Calculated properties

At the MACE-MPA-0 (machine-learned potential) level, orthorhombic KLaSi4 (No. 47) shows an atomic volume of 22.5 Å³/atom.
At the r2SCAN level, monoclinic ordered Ge0.5Si4.5C (No. 8) (+3% (010) biaxial strain) shows an atomic volume of 17.3 Å³/atom.
At the PET-MAD-S 1.6 (machine-learned potential) level, monoclinic CoNiGeSi (No. 4) (+1% (001) biaxial strain) shows an atomic volume of 11.6 Å³/atom.
At the PBE level, orthorhombic PbAs2S4 (No. 62) (uniaxial strain ε = -2.25% along [001]) shows an atomic volume of 23.4 Å³/atom. Measurements on unstrained PbAs2S4 (Pnma) find a volume of 23.16 Å³/atom (diffraction).